Q: What does GW (G0W0 from HSE06) give for AlN (F-43m) (under uniaxial strain of +1.5% in the [001] direction)?
A: The calculated smallest valence-to-conduction band gap at the same k-point is 6.407 eV.
Experiment gives AlN (F-43m) a smallest direct gap of 5.93 eV (film, spectroscopic ellipsometry).